[HSE06 hybrid DFT] Nb4Ta5 (space group Fmmm), [010] axis strained uniaxially by -0.75%: computed band-gap energy = 0.00 eV
[HSE06 hybrid DFT] bismuth oxyselenide (Bi2O2Se) (space group I4/mmm), [100] axis strained uniaxially by -0.75%: computed minimum direct band gap = 2.159 eV, directionally averaged hole effective mass (harmonic mean) = 0.453 m_0, E(ε) − E(0) = 0.440 meV per atom, σ (uniaxial, tension positive) = -1.007 GPa [measured: unstrained Bi2O2Se (I4/mmm): hole mass = 0.3 m_e (single crystal, transverse, ARPES)]
[MACE-MPA-0 (machine-learned potential)] RuCu4Al2 (space group I4mm): bulk modulus = 132 GPa
[TASK] ordered CdS0.25Te0.75 (space group P3m1): computed minimum direct band gap = 1.513 eV